With PBEsol+D3(BJ), we obtain for trigonal CaH₂S₂ (space group P-3m1, trigonal) a calculated smallest direct gap of 3.459 eV.
With DFT (PBEsol), we obtain for rhombohedral PbZnSeTe (space group R3m, rhombohedral) a volume of 33 Å³ per atom.
Calculations on trigonal InSnSb (space group P3m1, trigonal) with r2SCAN meta-GGA yield a volume of 29 Å³ per atom.
With DFT (PBEsol), we obtain for monoclinic Zn₄TaNbN₆ (space group C2, monoclinic) (remark: without LO-TO splitting) a top optical phonon of 771 cm⁻¹.
With PBEsol on HSE06 bands with spin–orbit coupling, we obtain for Al3PSb2 (space group I-4m2) a hole mobility at 300 K (in the basal plane) of 1020 cm²/(V s), a hole mobility at 300 K (along c) of 537.6 cm²/(V s), a hole mobility at 300 K (in the strained plane, on average) of 1020 cm²/(V s) and a hole mobility at 300 K (normal to the strained plane) of 537.6 cm²/(V s).
Calculations on monoclinic Mn₂AuC (space group C2/m, monoclinic) with r2SCAN meta-GGA yield a net moment of 1.4 μB per atom.
Calculations on orthorhombic Nb₅Sn (space group Cmmm, orthorhombic) with MACE-MPA-0 (machine-learned potential) yield an energy of formation of -0.1 eV per atom.
With vdW-DF3-opt2, we obtain for orthorhombic Zn₂ScNO₂ (space group Cmc2₁, orthorhombic) a calculated smallest direct gap of 2.229 eV.
With SevenNet-l3i5 (machine-learned potential), we obtain for arsenopyrite-type iridium pernitride (+2.4% uniaxial strain along [010]) a volume of 9 Å³ per atom.
With MACE-MPA-0 (machine-learned potential), we obtain for Ca2MgN6C6O6 (space group R-3) a bulk modulus of 82 GPa.
With HSE06 hybrid DFT, we obtain for orthorhombic Ca₂CuS₃ (space group Immm, orthorhombic) a volume of 21 Å³ per atom.
With DFT (PBEsol), we obtain for B2 CoAl (space group Pm-3m) (+3% biaxial strain in the (111) plane) (remark: without LO-TO splitting) a top optical phonon of 353 cm⁻¹.
Calculations on tetragonal SrNiSi (space group P4/nmm, tetragonal) (-0.5% biaxial strain in the (001) plane) with CHGNet 0.3.0 (machine-learned potential) (remark: doubtful: it relaxed to a cell whose proportions differ from the given one's by over 8%) yield a volume of 23 Å³ per atom.
With r2SCAN meta-GGA, we obtain for LaMnFeGe2 (space group I-4m2) a density of states within about 0.2 eV of the Fermi level of 0.573 states/eV per atom, a spin polarisation near the Fermi level of -44.15 % and a largest spin moment on one atom of 3.775 μB.
Calculations on CuInTe2 (space group I-42d) with DFT (PBEsol) (remark: doubtful) yield a lattice thermal conductivity along the c axis at 300 K of 8.272 W/(m K). Measurements on it find a thermal conductivity of 5.64 W/(m K) (polycrystal, 295 K, less the electrons' part, laser flash).
Calculations on wurtzite aluminum phosphide (-1.6% biaxial strain in the (0001) plane) with DFT (PBEsol) yield a lowest optical phonon at the zone centre (negative if imaginary) of 96.56 cm⁻¹, a mean lattice thermal conductivity at 300 K of 75.28 W/(m K), a lattice thermal conductivity across the c axis at 300 K of 75.19 W/(m K), a lattice thermal conductivity along the c axis at 300 K of 75.48 W/(m K) and a mean lattice thermal conductivity at 300 K with a single isotope of each element of 75.28 W/(m K). In experiments on unstrained AlP (F-43m), the thermal conductivity is 0.9 W/(cm K) (300 K). In experiments on unstrained AlP (cubic, F-43m), the thermal conductivity is 92 W/(m K). In experiments on unstrained AlP (zincblende, F-43m), the thermal conductivity is 90 W/(m K) (298 K).
Calculations on tetragonal LuSc₂InN (space group P4/mmm, tetragonal) with r2SCAN+D3(BJ)-ATM yield an energy of formation of -1.3 eV per atom.
Calculations on ReRh2 (space group Immm) with DFT (PBEsol) yield a volume of 14 Å³ per atom.
With vdW-DF3-opt2, we obtain for rhombohedral Mg₂Hg₂Se₃Te (space group R3m, rhombohedral) a calculated band gap of 0.0 eV.
Calculations on BaCdOTe (space group P63mc) with DFT (PBEsol) (remark: doubtful: two programs disagree under PBEsol) yield a hole mass (harmonic mean over directions) of 0.335 m_e.
With HSE06 hybrid DFT, we obtain for cubic MnFe₇ (space group Fm-3m, cubic) a net moment of 3.2 μB per atom.
With G0W0+BSE, we obtain for tetragonal Al₂TeSe₄ (space group I4/m, tetragonal) a refractive index at 589 nm with excitons of 3.091.
Calculations on trigonal Li₂TeBr₆ (space group P-31m, trigonal) with rVV10 yield an elastic constant C33 of 25.47 GPa, an elastic constant C44 of 5.17 GPa, a highest zone-centre vibration of the computed cell of 256.5 cm⁻¹ and a Poisson's ratio (Hill average) of 0.282.
With r2SCAN+D3(BJ)-ATM, we obtain for MgY3Si2 (space group P4/mmm) a density of states within about 0.4 eV of the Fermi level of 0.769 states/eV per atom.
Calculations on tetragonal RuAl₂ (space group I4/mmm, tetragonal) (+2.25% uniaxial strain along [001], other dimensions held) with N12 (remark: without LO-TO splitting) yield a top optical phonon of 429 cm⁻¹.
With rev-vdW-DF2, we obtain for triclinic Cs₂Ag₂HfSe₃S (space group P1, triclinic) a volume of 31 Å³ per atom.
With DFT (PBEsol), we obtain for rhombohedral ZnHgGe₂O₆ (space group R3, rhombohedral) (remark: doubtful) a mean electronic relative permittivity of 5.748 and a long-wavelength refractive index (mean over directions) of 2.397.
Calculations on Ba3TiSn2O9 (space group P-3m1) with DFT (PBEsol) yield a static permittivity of 32.
With r2SCAN meta-GGA, we obtain for rhombohedral Li₅H₄F (space group R-3m, rhombohedral) a density of 1.193 g/cm³, a mean distance to the nearest neighbour of 1.999 Å, a lattice constant a of 2.829 Å, a lattice constant c of 34.77 Å and a mean distance from the Li site to its 6 nearest neighbours of 2.003 Å.
Calculations on rhombohedral Pb₂CdSn₂S₅ (space group R-3m, rhombohedral) (+1.5% biaxial strain in the (0001) plane) with DFT (PBEsol) yield a lowest optical phonon at the zone centre (negative if imaginary) of 35.51 cm⁻¹.
With WC, we obtain for orthorhombic HfNi (space group Cmcm, orthorhombic) (on the lattice of HfPd) a calculated band gap of 0.0 eV.
Calculations on orthorhombic TaVPt₆ (space group Cmmm, orthorhombic) with MS-PBEl yield a net moment of 0.1 μB per atom.